Simulation summary

With DFT-r2SCAN, we obtain for Mg substituting for In in Y2Sc3InN6 in Pmmm (1 in 4) a theoretical widest gap near the Fermi level of 0.849 eV and a theoretical gap between filled and empty levels of 0.000 eV.

With DFT-r2SCAN, we obtain for Pd₂AuCu₂ in Cmcm, No. 63 an elastic Debye temperature of 252.3 K.

Calculations on V(Ca)⁰ in Ca₂Cu₃AlGe₄ in P-4m2, No. 115 (30-atom cell, from the pure elements) with DFT-r2SCAN yield a formation energy of 3.39 eV.

Calculations on a (10-10) slab of HfCoAl in P-62m, No. 189 (11.8 Å film) with r2SCAN+rVV10 yield a density of states within about 0.2 eV of the Fermi level of 0.793 states/eV per atom.

With DFT-PBEsol, we obtain for a neutral K vacancy (4-fold site) in K6Fe2O5 in Cm (26-atom cell) a net spin moment of the cell of 1 μB and a largest spin moment on one atom of 3.020 μB.

Calculations on a two-dimensional (2D) nanosheet of Nb₂CSSe with DFT-r2SCAN yield a density of states within about 0.4 eV of the Fermi level of 0.264 states/eV per atom.

Calculations on V(Zr)⁰ in ZrTi₂N₃ in I4/mmm, No. 139 (30-atom cell) with DFT-PBEsol yield a density of states within about 0.4 eV of the Fermi level of 0.336 states/eV per atom.

Calculations on MoCu in P4/mmm, No. 123 with optB86b-vdW yield a density of states within about 0.2 eV of the Fermi level of 0.694 states/eV per atom and a mean Fermi velocity of 5.647 10⁵ m/s.

With DFT-r2SCAN, we obtain for V(Sn)⁰ in Ti₆GaSn₂ in P31m, No. 157 (27-atom cell) a density of states within about 0.4 eV of the Fermi level of 1.018 states/eV per atom.

Calculations on a two-dimensional (2D) nanosheet of Sn₅S₈Se₂ in C2/m, No. 12 (2 layers) with r2SCAN+D3(BJ)-ATM yield a hole mass (harmonic mean over directions) of 0.443 m_e.

With r2SCAN+rVV10, we obtain for Ta(Cr) in FrCrN₂ in Fd-3m, No. 227 (1 in 8) a substitution energy of -1.58 eV.

With DFT-PBEsol, we obtain for scandium monosulfide in P6₃/mmc, No. 194 a volume of 17.1 Å³ per atom. Measurements on ScS (Fm-3m) find a volume of 17.23 Å³/atom (diffraction).

With DFT-r2SCAN, we obtain for F substituting for S in a sheet of In2TeS (1 in 9) (remark: doubtful) a work function of 4.57 eV.

Calculations on Sc₃Ga in P6₃/mmc, No. 194 with DFT-HSE06 yield a theoretical band gap of 0.00 eV.

Calculations on Ti₃PdPt₂Ge₂Si in Amm2, No. 38 with PET-OMat-S (machine-learned potential) yield a shear modulus (Hill average) of 61.81 GPa, a Young's modulus (Hill average) of 164.7 GPa, a highest zone-centre vibration of the computed cell of 350.0 cm⁻¹, an energy of mixing from Ti3Pd3Ge2Si and Ti3Pt3Ge2Si in the P-62m structure of -4.176 meV/atom, a Poisson's ratio (Hill average) of 0.332 and a longitudinal speed of sound in a polycrystal of 5.052 km/s.

Calculations on Mg(Ti) in Ti₂NbTa₂C₅ in R-3m, No. 166 (1 in 8) with HSEsol yield a density of states within about 0.4 eV of the Fermi level of 0.216 states/eV per atom.

With DFT-HSE06, we obtain for Mg₂GeSi₂O₈ in C2/m, No. 12 a lattice constant a of 12.22 Å, a lattice constant b of 2.940 Å and a lattice constant c of 9.356 Å.

With DFT-r2SCAN, we obtain for LaCuAg₃Si₂ in Pm, No. 6 a density of states within about 0.4 eV of the Fermi level of 0.326 states/eV per atom and an energy of mixing from LaAg4Si2 and LaCu4Si2 in the Cmmm structure of 34.72 meV/atom.

Calculations on AlIn₃Br₁₂ in C2, No. 5 with rev-vdW-DF2 yield a hole mass (harmonic mean over directions) of 1.575 m_e and an energy of mixing from InBr3 and AlBr3 in the C2/m structure of 4.335 meV/atom.

Calculations on antifluorite dimagnesium carbide with WC yield a bulk modulus of 95 GPa. As measured, it has a bulk modulus of 87 GPa (cubic).

With HSE06@PBE, we obtain for the (010) surface of PbSO3 in P21/m (8.0 Å film) an electron affinity of 3.14 eV.

Calculations on a (010) slab of LiC₂HO₂ in P-1, No. 2 (4.7 Å film) with HSE06@PBE yield a theoretical smallest direct gap of 4.524 eV.

Calculations on the (110) surface of Sc4TiIr5 in P4/mmm (4.4 Å film) with DFT-r2SCAN (remark: doubtful) yield a density of states within about 0.2 eV of the Fermi level of 0.598 states/eV per atom.

Calculations on the (11-20) surface of MgCo4Ga3 in R-3m (10.1 Å film) with DFT (LDA) yield a work function of 4.79 eV.